DFT results

At the DFT (r2SCAN) level, matlockite-type barium hydride bromide shows a bulk modulus B$_0$ of 32 GPa.
According to r²SCAN+U, Ni2SiO4 [Fd-3m] has a maximum local moment m$_{max}$ of 1.70 μB, a saturation magnetization of 0.00 T and a ferromagnetic stabilization energy relative to the lowest competing magnetic order of -2 meV per magnetic atom. Measurements on Ni2SiO4 (Pnma) find an ordered moment of 2.03 μB (for Ni, 2 K, neutron powder diffraction).
At the DFT (r2SCAN) level, rhombohedral FeCo [R$\bar{3}$m] shows a mass density of 8.24 g/cc, a formation energy with respect to competing phases of 229 meV atom⁻¹, a cohesion energy of 4.69 eV per atom and a density of states at the Fermi energy of 0.58 per eV per atom. Measurements on FeCo (phase not stated) find a density of 8031 kg/m³.
According to DFT (r2SCAN), tetragonal GdNi$_2$B$_2$ [I4/mmm] has a volume of 12 Å^3/atom.
According to r²SCAN+U+rVV10, VReOF5·4H2O [P21] has a magnetization M of 0.0 μB/atom.
According to r²SCAN+U, BaV3O8 [P21/m] has a maximum local moment m$_{max}$ of 0.68 μB, a saturation magnetization of 0.00 T and a ferromagnetic stabilization energy relative to the lowest competing magnetic order of -2.1 meV per magnetic atom.
At the DFT (r2SCAN) level, orthorhombic TiWB$_2$ [Amm2] shows a bulk modulus B$_0$ of 295 GPa.
At the r²SCAN+rVV10 level, tetragonal KInTe$_2$ [I4/mcm] shows a volume of 34 Å^3/atom. Measurements on it find a volume of 33.53 Å³/atom (diffraction).
According to DFT (r2SCAN), Y2Rh2Au [Cmmm] has a magnetization M of 0.0 μB/atom.
At the G0W0 from r²SCAN level, cubic Sc$_3$Al$_5$O$_{12}$ [Ia$\bar{3}$d] shows a calculated minimum direct band gap (G0W0+SOC) of 7.05 eV and a calculated offset of the smallest direct gap above the band gap in G0W0 with SOC of 0.04 eV.
According to r²SCAN+U, VO [Pmmn] has a magnetization M of 0.0 μB/atom.
According to r²SCAN+rVV10, NaAl(SO4)2 [C2/m] has a volume of 11 Å^3/atom.
At the DFT (r2SCAN) level, the (11$\bar{2}$3) face of rhombohedral Fe$_6$Ga [R$\bar{3}$m] shows a surface energy of 2.4 J m⁻².
At the DFT (r2SCAN) level, the (10-17) surface of Fe2Co2Al [R-3m] shows a surface energy of 2.6 J m⁻².
According to DFT (r2SCAN), CsMgH3 [R-3m] has a formation energy per atom of -0.3 eV per atom.
According to r²SCAN+rVV10, the (210) face of tetragonal Pb$_4$Se$_3$S [P4/mmm] has a surface energy of 0.4 J m⁻².
According to DFT (r2SCAN), tetragonal TiTaC$_2$ [P4/mmm] has a magnetization M of 0.0 μB/atom.
According to DFT (r2SCAN), the (001) surface of Cu13Ga2 [C2/m] has a surface energy of 1.6 J m⁻².
At the r²SCAN+rVV10 level, hexagonal LaPd$_2$Ga$_3$ [P6/mmm] shows a magnetization M of 0.0 μB/atom.
At the DFT (r2SCAN) level, HgZn3Te4 [Pmn21] shows a magnetization M of 0.0 μB/atom.
According to r²SCAN+rVV10, the (112) face of stannite silver zinc tin sulfide has a surface energy of 0.6 J m⁻².
At the DFT (r2SCAN) level, SrTcO3 [Pnma] shows a bulk modulus B$_0$ of 187 GPa.
At the DFT (r2SCAN) level, monoclinic RbLiZn$_3$O$_4$ [Cm] shows a magnetization M of 0.0 μB/atom.
At the DFT (r2SCAN) level, CaPtAl6 [P4/mmm] shows a formation energy per atom of -0.5 eV per atom.
At the DFT (r2SCAN) level, the (210) surface of V3P [P42/n] shows a surface energy of 2.5 J m⁻².
At the DFT (r2SCAN) level, PdAu2 [P-3m1] shows a volume of 17 Å^3/atom.
At the DFT (r2SCAN) level, the (01$\bar{1}$) face of triclinic Ca$_4$ZrN$_4$ [P$\bar{1}$] shows a surface energy of 1.1 J m⁻².
According to DFT (r2SCAN), rhombohedral CdGaSbS [R3m] has a formation energy per atom of -0.5 eV per atom.
According to r²SCAN+rVV10, pyrite-type palladium diarsenide has a volume of 18 Å^3/atom. When it is measured, the volume is 17.81 Å³/atom (diffraction).
At the DFT (r2SCAN) level, orthorhombic Cu$_2$SiSeS$_2$ [Imm2] shows a formation energy per atom of -0.5 eV per atom.
At the DFT (r2SCAN) level, CaFe2As2 [I4/mmm] shows a calculated bandgap of 0.0 eV.
At the DFT (r2SCAN) level, umangite (Cu$_3$Se$_2$) shows a mass density of 6.68 g/cc, a formation energy with respect to competing phases of -29 meV atom⁻¹, a cohesion energy of 3.54 eV per atom and a density of states at the Fermi energy of 0.77 per eV per atom. In experiments on it, the density is 6.604 g/cm³ (umangite, X-ray density).